DFT results

r²SCAN gives Zn2P2O7 (space group C2/c) a volume of 11.1 Å³ per atom. In the lab, it shows a volume of 10.96 Å³/atom (diffraction).
PBEsol gives chalcopyrite MgGeP2 a volume of 21.9 Å³ per atom.